Simulation summary

* thallium manganese chloride in Pnma, (001) face, 7.2 Å thick: r2SCAN computed band gap 2.97 eV
* η-Mn3N2 in I4/mmm, (110) surface, 7.9 Å film: HSE06 (remark: not the ground state) computed band gap 0.00 eV
* Sc3Ni3Li2ZnAl3 in Imm2: r2SCAN computed band gap 0.00 eV
* Ni4Ta3 in I4/mmm, (100) face, 6.3 Å thick: HSE06 computed band gap 0.00 eV
* Li2MgZnN2 in R3m, (11-20) surface, 6.9 Å film: r2SCAN computed band gap 1.06 eV
* Pb2BaC2O6F2 in R-3m: HSE06 computed band gap 5.42 eV
* SrCaRhAgN in Pmmm: HSE06 computed band gap 0.00 eV
* arsenopyrite-type FeAsSe, (010) face, 11.6 Å thick: HISS computed band gap 0.42 eV; vs lab value: bulk FeAsSe (P21/c): band gap = 0.6 eV (Arrhenius slope of resistivity)